Simulation summary

| compound | symmetry | system | theory | remark | result | expt. |
|---|---|---|---|---|---|---|
| Mo2W3Ta2 | C2/m | - | r2SCAN+rVV10+SOC | - | density of states within about 0.4 eV of the Fermi level 0.508 states/eV per atom | - |
| (1 0 0)-oriented Zn2BeSSe2 surface | Imm2 | 7.6 Å slab | HSE06 hybrid DFT | - | surface energy 0.35 J/m² | - |
| (1 0 0)-oriented PdSr3Ba2 surface | Immm | 8.8 Å slab | HSE06 hybrid DFT | doubtful: it includes the strain energy of another functional's geometry | surface energy 0.42 J/m² | - |
| PtPd4 | I4/m | - | HSE06 hybrid DFT | - | density of states within about 0.2 eV of the Fermi level 1.315 states/eV per atom | - |
| (0 1 0)-oriented ZnRu2La6 surface | C2/m | 10.5 Å slab | r2SCAN meta-GGA | - | mean distance to the nearest neighbour 2.741 Å; distance between the film's outermost nuclei 8.176 Å; shortest distance between two atoms 2.332 Å | - |
| In4Au3CuAgPd3 | P3m1 | - | r2SCAN meta-GGA | doubtful: the cell and its end members may not have kept one structure | energy of mixing from Pd3AgCu4In4 and Pd3AgAu4In4 in the P3m1 structure -4.853 meV/atom | - |
| InYS2 | R3m | - | DFT-LDA | - | theoretical band gap 0.58 eV | - |
| Au3Ba6As2P | Immm | - | DD-RSH-CAM | - | theoretical band gap 0.79 eV | - |
| PdRuO4 | Cmmm | - | SevenNet-0 (machine-learned potential) | - | shear modulus (Hill average) 44.79 GPa; Young's modulus (Hill average) 125.4 GPa; Poisson's ratio (Hill average) 0.400; longitudinal speed of sound in a polycrystal 6.282 km/s; transverse speed of sound in a polycrystal 2.570 km/s; elastic Debye temperature 388.5 K | - |
| Pt3RuY4 | P4/mmm | - | DFT (PBEsol) | - | volume 20.1 Å³ per atom | - |
| Hf5S8 | R-3m | point defect N_{S} (3-fold site), substitution level 1/16 | r2SCAN meta-GGA | - | lattice constant a 7.127 Å; lattice constant c 17.82 Å; mean distance from the doped site to its 3 nearest neighbours 2.053 Å; change in volume per atom -0.689 % | - |
| Ga4Zn3AgLa2 | P-4m2 | point defect V_{Zn}^0 (5-fold site), 30-atom cell, chemical potentials of the pure elements | DFT (PBEsol) | doubtful | defect formation energy 1.28 eV | - |
| Ru5Mo3 | P-6m2 | point defect Fe_{Mo} (site 2 of 2), 16.7% Fe-doped | r2SCAN+rVV10 | - | density of states within about 0.4 eV of the Fermi level 0.925 states/eV per atom | - |
| (11-20)-oriented HfSc3C2S2 surface | P3m1 | 5.1 Å slab | r2SCAN meta-GGA | - | work function 3.16 eV | - |
| HgSnS2 | P-1 | - | DFT-LDA | - | volume 22.3 Å³ per atom | - |
| Cu3CaSi3GeO12 | R-3 | - | PBEsol+U | - | net moment 0.15 μB per atom | - |
| AuPdLaCa | - | (110)-oriented film, approximately 10 Å thick | r2SCAN meta-GGA | - | density of states within about 0.2 eV of the Fermi level 0.774 states/eV per atom | - |
| Pb2Sr2S2TeSe | Pm | - | HSE06 hybrid DFT | - | energy of mixing from SrPbSSe and SrPbSTe in the R3m structure 11.98 meV/atom | - |
| (0 1 0)-oriented In2IrCa surface | Cmcm | 10.4 Å slab | HSE06 hybrid DFT | - | theoretical band gap 0.00 eV | - |
| PdBaSi3 | I4mm | - | v2-sregTM | - | density of states within about 0.4 eV of the Fermi level 0.341 states/eV per atom | - |
| PrKS2 | R-3m | - | r2SCAN meta-GGA | doubtful: the cell isn't fully relaxed | volume 28.0 Å³ per atom | volume = 27.77 Å³/atom (302 K, diffraction) |
| Ca2SrPSb | P4mm | - | SevenNet-l3i5 (machine-learned potential) | doubtful: it relaxed to a cell whose proportions differ from the given one's by over 8% | volume 36.5 Å³ per atom | - |
| Rh3W | P63/mmc | point defect Hf_{W}, substitution level 1/6 | HSE06 hybrid DFT | doubtful: the average over energy may be far from the value at the Fermi level itself, and can even change the other way | density of states within about 0.4 eV of the Fermi level 0.515 states/eV per atom | - |
| Zr6C5 | C2/m | - | HSE06 hybrid DFT | - | density of states within about 0.4 eV of the Fermi level 0.211 states/eV per atom | - |
| Hf2S3Se | Pm | 2D sheet, 3 ML | GW (G0W0 from r2SCAN) | - | theoretical smallest direct gap 2.037 eV | - |
| AlGa3N3As | Cm | point defect Si_{Ga} (next to 4 N), 8.33% Si-doped | r2SCAN meta-GGA | - | density of states within about 0.4 eV of the Fermi level 0.082 states/eV per atom | - |
| ScAlTa2O8 | Cmmm | - | MACE-MPA-0 (machine-learned potential) | without LO-TO splitting | top optical phonon 784 cm⁻¹ | - |
| Sc2Zr2O7 | C2/m | (010) surface, 8.9 Å film | SevenNet-0 (machine-learned potential) | - | surface energy 0.92 J/m² | - |
| CdZnSiGeAs4 | I-4 | - | sX-LDA | - | hole mass (harmonic mean over directions) 0.173 m_e | - |
| (1 0 0)-oriented IrRb4O4 surface | I4/m | 8.2 Å slab | r2SCAN+D3(BJ)-ATM | not the ground state | net moment 0.33 μB per atom | - |
| dreyerite (bismuth vanadate) | - | point defect Re_{V}, substitution level 1/6 | mBEEF | doubtful: it includes the strain energy of another functional's geometry | substitution energy 5.33 eV | - |
| In2CaSr2As4 | C2/m | - | DFT (PBEsol) | doubtful: the gap is so narrow that the bands may be crossed or inverted | theoretical band gap 0.05 eV | - |